Calculated properties

| Crystal | Symmetry | System | Method | Remark | Result | measured |
|---|---|---|---|---|---|---|
| tetragonal La₂CoGa₈ | P4/mmm, #123 | at the lattice parameters of Lu₂CoGa₈ | r²SCAN | - | average nearest-neighbor distance 2.688 Å; average La-site bond length (12 nearest neighbors) 2.949 Å | - |
| coesite (silicon(IV) oxide) | - | - | r²SCAN | - | calculated minimum vertical band gap 6.701 eV | SiO2 (P42/mnm): optical gap 8.75 eV (single crystal, 290 K, optical absorption threshold) |
| tetragonal MoRhNiAg | P4mm, #99 | - | HSE12s | - | calculated band gap 0.00 eV | - |
| trigonal Na₂MnF₆ | P-31m, #162 | - | MGGAC | doubtful | hole effective mass (harmonic mean over directions) 5.918 m_e | - |
| tetragonal MnFeGe₂ | P4/mmm, #123 | -2.25% equibiaxial strain in (100) | GGA-PBEsol | - | calculated band gap 0.00 eV | - |
| Ca2RuTaO6 | C2/m | - | MACE-MPA-0 (machine-learned potential) | - | ΔHf -2.62 eV atom⁻¹ | - |
| tetragonal carbon bisulfide | P4₂/mnm, #136 | at p = 4 GPa | HSE06+BSE | - | lowest direct exciton binding energy 1.088 eV; lowest optically allowed excitonic transition energy 2.246 eV | - |
| cubic Pt₃Sn | Fm-3m, #225 | - | GGA-PBEsol | - | average volume per atom 16.3 Å3/atom | Pt3Sn (Pm-3m): volume 16.00 Å³/atom (diffraction) |
| MnCo5Al6 | Cmmm | - | optPBE-vdW | - | total magnetic moment per atom 0.08 Bohr magnetons per atom | - |
| triclinic C₂₄H₁₂Cl₄N₄O₂S₈ | P-1, #2 | at p = 1 GPa | r2SCAN+D3(BJ) | without LO-TO splitting | highest optical phonon frequency at Γ 3287 cm^-1 | - |
| rhombohedral CaLa₂IrO₆ | R-3, #148 | at the lattice parameters of CaLa₂CoO₆ | GGA-PBEsol | - | calculated band gap 0.00 eV | - |
| orthorhombic Ba₄TeSI₂ | Imma, #74 | - | GGA-PBEsol | - | average volume per atom 38.6 Å3/atom | - |
| CaPdGa | P21/c | - | GGA-PBEsol | - | lowest zone-center optical phonon frequency (negative if imaginary) 36.50 cm^-1 | - |
| orthorhombic MgCuSn₂ | Cmcm, #63 | - | r²SCAN | - | near-Fermi-level density of states (DOS, window half-width ≈ 0.2 eV) 0.370 states/eV per atom | - |
| Cu3In2 | P-3m1 | - | MACE-MPA-0 (machine-learned potential) | without LO-TO splitting | highest optical phonon frequency at Γ 178 cm^-1 | - |
| ZrSn2S4Se2 | C2/m | +1.5% biaxial strain in the (001) plane | HSE06+D3 | - | calculated minimum vertical band gap 1.320 eV; E(ε) − E(0) 4.638 meV per atom; average in-plane stress (tensile positive) 2.026 GPa | - |
| B1 potassium hydride | - | - | AM05 | - | average volume per atom 23.1 Å3/atom | volume 23.15 Å³/atom (diffraction) |
| tetragonal CaCrCoC₂ | I-4m2, #119 | 120° spin spiral | DFT-LDA | doubtful: it includes the strain energy of another functional's geometry | E − E(FM start) -0.136 meV per Cr atom | - |
| orthorhombic AlNbF₈ | Amm2, #38 | - | rev-vdW-DF2 | - | ΔHf -3.27 eV atom⁻¹ | - |
| tetragonal MnIr₄CuAl₂ | P4/mmm, #123 | - | PET-OMat-S (machine-learned potential) | - | compression modulus 225 GPa | - |
| hexagonal RbAlPH | P6₃mc, #186 | - | PET-OMAD-S (machine-learned potential) | - | polycrystalline shear modulus in the Voigt-Reuss-Hill approximation 24.18 GPa; modulus of elasticity (Hill average) 60.22 GPa; c11 83.99 GPa; c12 35.60 GPa; c13 19.53 GPa; c33 52.72 GPa | - |
| trigonal barium tetragermanate | P321, #150 | +1.6% equibiaxial strain in (11-20) | GGA-PBEsol | - | average volume per atom 13.5 Å3/atom | unstrained BaGe4O9 (P3): volume 13.17 Å³/atom (diffraction) |
| CuGaSnSe4 | Imma | on the lattice of CuAlSnSe4 | GGA-PBEsol | - | reflectivity at 589 nm 34.54 %; n(589 nm) 3.649; 589 nm extinction coefficient 0.826; n(193 nm) 1.619; 193 nm extinction coefficient 2.239 | - |
| orthorhombic CV₂ | - | at p = 10 GPa | r²SCAN | - | average volume per atom 10.4 Å3/atom | CV2 (Pbcn) at ambient pressure: volume 10.99 Å³/atom (diffraction) |
| rhombohedral Pt₃O₈ | R-3, #148 | +2% equibiaxial strain in (0001) | GGA-PBEsol | - | average volume per atom 10.8 Å3/atom | - |
| tetragonal ZrTaRu₂ | P4/mmm, #123 | under uniaxial strain of +2.4% in the [100] direction | SCAN+rVV10 | - | near-Fermi-level density of states (DOS, window half-width ≈ 0.2 eV) 0.910 states/eV per atom; Fermi-surface average of vF 3.054 10⁵ m/s; σ (uniaxial, tension positive) 4.240 GPa | - |
| GaBr2I | P63/mmc | - | SevenNet-l3i5 (machine-learned potential) | - | ΔHf -0.40 eV atom⁻¹ | - |
| 1T-palladium diselenide | - | under uniaxial strain of +1% in the [1-100] direction | HSEsol | - | near-Fermi-level density of states (DOS, window half-width ≈ 0.2 eV) 0.286 states/eV per atom; Fermi-surface average of vF 5.748 10⁵ m/s; E(ε) − E(0) 0.669 meV per atom; σ (uniaxial, tension positive) 1.140 GPa | - |
| tetragonal TiAlPt₁₀P₂ | I4/mmm, #139 | - | optPBE-vdW | - | average volume per atom 15.6 Å3/atom | - |
| tetragonal IrCu₄Ag₄ | I4/mmm, #139 | - | PET-OMat-S (machine-learned potential) | - | average volume per atom 14.8 Å3/atom | - |
| Mg3HgSe4 | Pmm2 | on the lattice of Cd3HgSe4 | r²SCAN | - | calculated minimum vertical band gap 1.555 eV | - |
| rhombohedral Mg₂GaN | R-3m, #166 | - | GGA-PBEsol | - | lowest zone-center optical phonon frequency (negative if imaginary) 53.20 cm^-1 | - |